Within DFT-PBEsol, MoN (molybdenum nitride) (P6₃/mmc) (+0.8% strain applied along the [0001] axis) is found to have an atomic volume of 9.9 A^3/atom. In experiments on unstrained MoN (P63mc), the volume is 10.01 Å³/atom (diffraction). Within DFT-PBEsol, CsAuBr₂Cl (Cm) is found to have an atomic volume of 31.8 A^3/atom. Within DFT-PBEsol, ScAl5N6 (P3m1) is found to have an atomic volume of 11.1 A^3/atom. NaO (sodium oxide) (P4₂/mmc) was studied in DFT (r2SCAN), where its atomic volume equals 15.9 A^3/atom. When NaO (P-62m) is measured, the volume is 12.40 Å³/atom (diffraction). Ge₂C (P3m1) (under 2 GPa pressure) was studied in DFT-PBEsol, where its atomic volume equals 14.6 A^3/atom. Pb₂AlNbO₆ (lead aluminum niobium oxide) (P4/mmm) was studied in DFT-PBE, where its atomic volume equals 12.6 A^3/atom. Within DFT-PBEsol, SrLa₂Cu₂O₆ (strontium lanthanum copper oxide) (I4/mmm) (-1% strain applied along the [100] axis) is found to have an atomic volume of 13.0 A^3/atom. Within PET-OMat-S (machine-learned potential), 3C-SiC (F4̄3m) (+1.2% strain applied along the [001] axis) is found to have an atomic volume of 10.5 A^3/atom. Experiment gives unstrained SiC (F-43m) a volume of 10.35 Å³/atom (diffraction). Within DFT-PBE, NiCO3 (R-3c) (spins ferromagnetic) is found to have an atomic volume of 9.2 A^3/atom. When NiCO3 (R-3c) is measured, the volume is 9.05 Å³/atom (diffraction). Within MACE-MPA-0 (machine-learned potential), LaRu₂Ge₂ (lanthanum ruthenium germanide) (I4/mmm) (under biaxial strain of -2% in the (110) plane) is found to have an atomic volume of 18.7 A^3/atom. Within DFT-PBEsol, zinc blende AlN is found to have an atomic volume of 10.5 A^3/atom. Experiment gives AlN (P63mc) a volume of 10.43 Å³/atom (diffraction). cubic perovskite LaAlO₃ (+3% strain applied along the [111] axis) was studied in DFT-PBEsol, where its atomic volume equals 10.9 A^3/atom. In experiments on unstrained LaAlO3 (Pm-3m), the volume is 11.08 Å³/atom (diffraction).